Calculated properties

Calculations on ZnHg₂Cd₂S₅ (space group I4̄m2, no. 119) (-1.5% biaxial strain in the (001) plane) with r²SCAN+rVV10 yield a cell volume per atom of 24 Å^3/atom. With GGA-PBEsol, we obtain for Ba3Zn2Sb4 (space group C2/m) a cell volume per atom of 32 Å^3/atom. With HSE06+D3, we obtain for AlSCl (space group P3m1, no. 156) (+0.5% uniaxial strain along [1-100]) a calculated minimum vertical band gap of 5.147 eV, an energy difference ΔE with respect to the unstrained lattice of 0.138 meV/atom and a uniaxial stress (+ tensile, − compressive) of 0.408 GPa. With OFR2, we obtain for PdY (space group Cmcm, no. 63) (+2.4% uniaxial strain along [010]) a N(E) within ~0.2 eV of E_F of 0.708 states/eV per atom, an average electron speed at the Fermi level of 4.640 10⁵ m/s and a uniaxial stress (+ tensile, − compressive) of 1.830 GPa. Experimentally, unstrained ZnTe (F-43m) has a volume of 28.22 Å³/atom (diffraction). With rMS-RPBEl, we obtain for ZnTe (space group F-43m) (+1% uniaxial strain along [111]) a cell volume per atom of 29 Å^3/atom. Calculations on LiN₃ (space group C2/m, no. 12) with mBEEF yield a cell volume per atom of 11 Å^3/atom. With TASK, we obtain for Cd₂Mg₄Te₃S₃ (space group P1, no. 1) a calculated bandgap of 3.3 eV. With GGA-PBEsol, we obtain for NaSr2AcTeSe3 (space group Pm) a calculated bandgap of 1.2 eV. Calculations on Al₄PAs₂Sb (space group Pmm2, no. 25) with r²SCAN yield a mass density of 3.589 g/cc, a nearest-neighbor distance averaged over all atoms of 2.446 Å, a cell parameter a of 4.066 Å, a lattice constant b of 8.151 Å, a c lattice constant of 5.731 Å and an average Al-site bond length (4 nearest neighbors) of 2.492 Å. With GGA-PBEsol, we obtain for Cu₃AsSe₄ (space group I4̄2m, no. 121) (+4.5% shear strain between [110] and [001]) a N(E) within ~0.2 eV of E_F of 0.349 states/eV per atom, an energy difference ΔE with respect to the unstrained lattice of 4.477 meV/atom and a shearing stress (τ) of 1.476 GPa. With GGA-PBEsol, we obtain for MgAgZn (space group I4mm) (on the lattice of MgRhZn) a N(E) within ~0.2 eV of E_F of 0.244 states/eV per atom, an average electron speed at the Fermi level of 11.06 10⁵ m/s, a direction-averaged Drude plasma frequency of 7.784 eV, an ab-plane unscreened plasma frequency of 8.228 eV, a c-axis Drude plasma frequency of 6.809 eV and an orientationally averaged ρλ figure of merit of 9.975 10⁻¹⁶ Ω m². With GLLB-SC, we obtain for Zn₂MgSrF₈ (space group Cmmm, no. 65) an average electron effective mass of 0.63 m0. With SevenNet-l3i5 (machine-learned potential), we obtain for BaSrLa4Zn2O10 (space group I422) a transverse wave speed c_T in a polycrystalline solid of 2.824 km s⁻¹ and a Debye temperature (elastic) of 376.7 K. With HSE, we obtain for SnY₃Mg₂ (space group P3̄m1, no. 164) a softest optical mode frequency at q = 0 (negative if unstable) of 79.49 cm⁻¹. Experiment gives unstrained Li3Sb (β, Fm-3m) a band gap of 1.25 eV. With evGW0@PBEsol, we obtain for β-Li₃Sb (+3% biaxial strain in the (001) plane) a calculated bandgap of 1.1 eV. Calculations on Al₄Sr (space group I4/mmm, no. 139) (on the lattice of SrMg4) with r²SCAN yield a nearest-neighbor distance averaged over all atoms of 2.829 Å and an average Al-site bond length (10 nearest neighbors) of 3.314 Å. Experimentally, unstrained MoTe2 (P63/mmc) has a smallest direct gap of 1.03 eV (room-temperature photoluminescence). With DD-r²SCANH, we obtain for 2H-MoTe₂ (space group P6₃/mmc, no. 194) (-1% uniaxial strain along [0001]) a calculated minimum vertical band gap of 1.343 eV. Calculations on Nb8Al (space group Fmmm) with r²SCAN+D3(BJ) yield a cell volume per atom of 17 Å^3/atom. Calculations on NiIr2 (space group P-3m1) with r²SCAN yield a c-axis Drude plasma frequency of 7.593 eV, an orientationally averaged ρλ figure of merit of 4.752 10⁻¹⁶ Ω m², a resistivity–mean free path product in the basal plane of 4.699 10⁻¹⁶ Ω m² and a ρλ along the c-axis of 4.862 10⁻¹⁶ Ω m². With HISS, we obtain for Al₃GaP₃Sb (space group Amm2, no. 38) an average electron effective mass of 0.20 m0. With GGA-PBEsol, we obtain for SnPt₅ (space group P6̄2m, no. 189) a N(E) within ~0.2 eV of E_F of 0.807 states/eV per atom, a VRH shear modulus G of 49.62 GPa, a modulus of elasticity (Hill average) of 139.4 GPa, an elastic constant C11 of 335.7 GPa, an elastic constant C12 of 212.2 GPa and an elastic constant C13 of 194.9 GPa. Calculations on WGe (space group P2₁3, no. 198) (-4.5% uniaxial strain along [111]) with SevenNet-l3i5 (machine-learned potential) yield a softest optical mode frequency at q = 0 (negative if unstable) of 52.44 cm⁻¹. With GGA-PBEsol, we obtain for SrGaAlTe4 (space group P4/nbm) (on the lattice of BaGaAlTe4) (remark: doubtful) a static k value of 13. Calculations on BaSrCuO2Se (space group I4/mmm) with r²SCAN yield a heat of formation of -2.0 eV per atom.